Computed values

Compound  Space group  Functional  Result  experimental value
BaH2  Pnma  PBE  crystallographic density D_x 4.161 g/cm³; avg. NN distance r_NN 2.666 Å; unit-cell parameter a 6.822 Å; length of lattice vector b 4.157 Å; cell length c 7.843 Å; average distance from the H site to its first coordination shell 2.727 Å  density 4.15 g/cm³ (distorted PbCl2 type), a = 6.81, b = 4.168, c = 7.87 Å (powder X-ray diffraction, on the paper's own axes)
Ta5CrC3N3  Imm2  PBEsol  crystallographic density D_x 12.73 g/cm³; avg. NN distance r_NN 2.032 Å; unit-cell parameter a 5.778 Å; length of lattice vector b 9.011 Å; cell length c 5.187 Å; Cr-site bond length averaged over the 3 nearest neighbours 1.931 Å  -